We ran r2SCAN on tungsten substituting for yttrium in tetragonal yttrium dicarbide (1/16 substitution) and found that its a is 3.642 Å, its cell length c is 6.161 Å, its mean distance between the dopant and its 10 nearest neighbours is 2.454 Å and its ΔV/V (per-atom volumes) is -2.244 %.
When lanthanum substituting for strontium (next to 12 Al, 1 Ca and 3 Sr) in monoclinic ordered Sr₀.₇₅Ca₀.₂₅Al₂ (#8) (1/9 substitution) is calculated with PBEsol, the a is 9.941 Å, the b-axis lattice constant is 5.738 Å, the cell length c is 9.953 Å, the mean distance between the dopant and its 16 nearest neighbours is 3.396 Å and the ΔV/V (per-atom volumes) is -0.503 %.
We ran r2SCAN on N substituting for O (3-fold site) in NaRuBi2O6 (R3) (1 in 18) and found that its a is 5.656 Å, its cell length c is 14.64 Å, its avg. dopant–NN distance is 1.714 Å and its ΔV/V (per-atom volumes) is 0.752 %.
We ran r2SCAN on indium substituting for gallium (site 2 of 3) in orthorhombic Al1 Ga2 Sb3 (#25) (1/8 substitution) and found that its a is 4.377 Å, its b-axis lattice constant is 13.12 Å, its cell length c is 6.172 Å, its mean distance between the dopant and its 4 nearest neighbours is 2.793 Å and its ΔV/V (per-atom volumes) is 1.727 %.
When gadolinium substituting for titanium in ilmenite magnesium titanium trioxide (1/8 substitution) is calculated with PBEsol, the a is 5.120 Å, the cell length c is 13.87 Å, the mean distance between the dopant and its 6 nearest neighbours is 2.216 Å and the ΔV/V (per-atom volumes) is 2.827 %.
We ran r2SCAN on silicon substituting for zinc in zincblende zinc monosulfide (1/16 substitution) and found that its a is 5.425 Å, its mean distance between the dopant and its 4 nearest neighbours is 2.533 Å and its ΔV/V (per-atom volumes) is 2.020 %.
We ran r2SCAN on tin substituting for gallium in tetragonal Co1 Ga1 Nb1 Rh1 (#119) (x_Sn = 12.5%) and found that its a is 3.946 Å, its cell length c is 7.180 Å, its mean distance between the dopant and its 12 nearest neighbours is 2.767 Å and its ΔV/V (per-atom volumes) is 1.402 %.
When orthorhombic Ag2 Cd1 Sn1 Te4 (#42) is calculated with r2SCAN, the a is 9.132 Å, the b-axis lattice constant is 9.133 Å, the cell length c is 13.02 Å, the mass per unit volume is 5.857 g/cm3, the nearest-neighbor distance averaged over all atoms is 2.790 Å and the average distance d_avg from Sn to the 4 nearest atoms is 2.796 Å.
In experiments on DyNbO4 (C2/c), b = 11 Å (diffraction, on the paper's own axes). When DyNbO4 (C2/c) is calculated with PBEsol, the a is 7.001 Å, the b-axis lattice constant is 10.92 Å, the cell length c is 5.058 Å, the mass per unit volume is 7.285 g/cm3, the nearest-neighbor distance averaged over all atoms is 1.954 Å and the β (conventional cell) is 131.2 deg.
We ran r2SCAN on lead substituting for tin (11-fold site) in hexagonal Pd2 Sn1 (#189) (x_Pb = 16.7%) and found that its a is 7.417 Å, its cell length c is 3.253 Å, its mean distance between the dopant and its 11 nearest neighbours is 2.908 Å and its ΔV/V (per-atom volumes) is 1.370 %.
We ran PBEsol on titanium substituting for chromium in cubic Cr1 Ir3 (#221) (1/8 substitution) and found that its a is 3.784 Å, its mean distance between the dopant and its 12 nearest neighbours is 2.700 Å and its ΔV/V (per-atom volumes) is 0.564 %.
When hafnium substituting for barium in orthorhombic Ba2 Cu1 O3 (#71) (1/10 substitution) is calculated with r2SCAN, the a is 3.759 Å, the b-axis lattice constant is 4.144 Å, the cell length c is 13.19 Å, the mean distance between the dopant and its 7 nearest neighbours is 2.351 Å and the ΔV/V (per-atom volumes) is 0.559 %.
When tin substituting for germanium in orthorhombic Ge1 Hf1 Pt1 (#62) (1/8 substitution) is calculated with r2SCAN, the a is 6.665 Å, the b-axis lattice constant is 3.993 Å, the cell length c is 7.693 Å, the mean distance between the dopant and its 9 nearest neighbours is 2.796 Å and the ΔV/V (per-atom volumes) is 2.006 %.
We ran r2SCAN on bismuth substituting for iridium in rhombohedral Ca4 Ir1 O6 (#167) (1/4 substitution) and found that its a is 9.401 Å, its cell length c is 11.23 Å, its mean distance between the dopant and its 6 nearest neighbours is 2.095 Å and its ΔV/V (per-atom volumes) is 2.566 %.
We ran r2SCAN on triclinic Ag1 Ga1 S5 Zn3 (#1) and found that its a is 6.337 Å, its b-axis lattice constant is 6.670 Å and its cell length c is 10.19 Å.
When silver substituting for copper in orthorhombic Cu1 K2 P1 (#63) (1/8 substitution) is calculated with HSE06, the a is 9.882 Å, the b-axis lattice constant is 7.469 Å, the cell length c is 5.829 Å, the mean distance between the dopant and its 2 nearest neighbours is 2.420 Å and the ΔV/V (per-atom volumes) is 1.024 %.
When beryllium substituting for gallium in beta-gallium monoselenide (x_Be = 6.25%) is calculated with r²SCAN+D3(BJ), the a is 3.753 Å, the cell length c is 15.72 Å, the mean distance between the dopant and its 4 nearest neighbours is 2.269 Å and the ΔV/V (per-atom volumes) is -2.131 %.
When oxygen substituting for nitrogen (site 3 of 8) in monoclinic Al3 Ga4 In1 N8 (#6) (1/16 substitution) is calculated with r2SCAN, the a is 5.570 Å, the b-axis lattice constant is 3.200 Å, the cell length c is 10.42 Å, the mean distance between the dopant and its 4 nearest neighbours is 2.002 Å and the ΔV/V (per-atom volumes) is 1.059 %.
When indium substituting for tin (7-fold site) in cubic Ru3 Sn7 (#229) (1/28 substitution) is calculated with r2SCAN, the a is 9.404 Å, the mean distance between the dopant and its 7 nearest neighbours is 2.899 Å and the ΔV/V (per-atom volumes) is -0.035 %.
When SrTiPt2Al (I-4m2) is calculated with r2SCAN, the a is 4.202 Å and the cell length c is 11.47 Å.
When orthorhombic Ca1 Sr5 Zn6 (#65) is calculated with r2SCAN, the a is 5.440 Å, the b-axis lattice constant is 16.32 Å, the cell length c is 7.709 Å, the mass per unit volume is 4.223 g/cm3, the nearest-neighbor distance averaged over all atoms is 3.283 Å and the separation of the closest pair of atoms is 3.249 Å.
When Cu substituting for Ni in ScPd2Ni (P4/mmm) (25% Cu) is calculated with PBEsol, the a is 3.912 Å, the cell length c is 3.764 Å, the mean distance between the dopant and its 12 nearest neighbours is 2.743 Å and the ΔV/V (per-atom volumes) is 0.461 %.
When sulfur substituting for chlorine (site 1 of 2) in orthorhombic Cl3 H1 Rb4 (#65) (1/12 substitution) is calculated with r2SCAN, the a is 9.156 Å, the b-axis lattice constant is 13.04 Å, the cell length c is 4.644 Å, the mean distance between the dopant and its 6 nearest neighbours is 3.386 Å and the ΔV/V (per-atom volumes) is 0.529 %.
We ran PBEsol on a (100) film of MgScZr (about 8 Å thick) and found that its a is 3.205 Å, its b-axis lattice constant is 13.20 Å, its nearest-neighbor distance averaged over all atoms is 3.034 Å and its thickness between the outermost atoms is 6.494 Å.
We ran r2SCAN on nitrogen substituting for oxygen in orthorhombic VOF₂ (vanadium(IV) oxyfluoride) (#34) (1/8 substitution) and found that its a is 5.343 Å, its b-axis lattice constant is 7.371 Å, its cell length c is 5.154 Å, its avg. dopant–NN distance is 1.557 Å and its ΔV/V (per-atom volumes) is -1.366 %.
We ran PBEsol on iron substituting for cobalt (site 8 of 8) in trigonal Co8 Ir3 Rh5 (#156) (x_Fe = 4.17%) and found that its a is 2.624 Å, its cell length c is 33.17 Å, its mean distance between the dopant and its 12 nearest neighbours is 2.578 Å and its ΔV/V (per-atom volumes) is 0.130 %.
We ran r²SCAN+rVV10 on phosphorus substituting for oxygen in monoclinic MoOCl₃ (molybdenum trichloride oxide) (#5) (1/6 substitution) and found that its a is 12.02 Å, its b-axis lattice constant is 4.193 Å, its cell length c is 10.45 Å, its avg. dopant–NN distance is 2.079 Å and its ΔV/V (per-atom volumes) is 4.145 %.
When germanium substituting for aluminum in L21 NbCo₂Al (1/8 substitution) is calculated with r2SCAN, the a is 5.936 Å, the mean distance between the dopant and its 8 nearest neighbours is 2.572 Å and the ΔV/V (per-atom volumes) is 0.051 %.
When boron substituting for zinc in tetragonal ordered Hg₀.₅Zn₀.₅Se (#115) (1/8 substitution) is calculated with r2SCAN, the a is 4.115 Å, the cell length c is 6.038 Å, the mean distance between the dopant and its 4 nearest neighbours is 2.120 Å and the ΔV/V (per-atom volumes) is -1.376 %.
When rhombohedral Ga4 Mn1 (#166) is calculated with PBEsol, the a is 7.803 Å and the cell length c is 4.776 Å.
We ran r2SCAN on lead substituting for gallium (site 2 of 2) in monoclinic Ga2 Ge1 In2 Te5 (#8) (1/6 substitution) and found that its a is 7.473 Å, its b-axis lattice constant is 4.315 Å, its cell length c is 17.98 Å, its mean distance between the dopant and its 6 nearest neighbours is 3.192 Å and its ΔV/V (per-atom volumes) is 2.781 %.
In experiments on LaAlO3 (Pm-3m), a = 3.792 Å (cubic, cubic cell). In experiments on LaAlO3 (rhombohedral perovskite, R-3c), the density is 6.51 g/cm³. When cubic perovskite lanthanum aluminium oxide is calculated with HSE06, the a is 3.776 Å, the mass per unit volume is 6.596 g/cm3, the nearest-neighbor distance averaged over all atoms is 2.045 Å and the average distance d_avg from La to the 12 nearest atoms is 2.670 Å.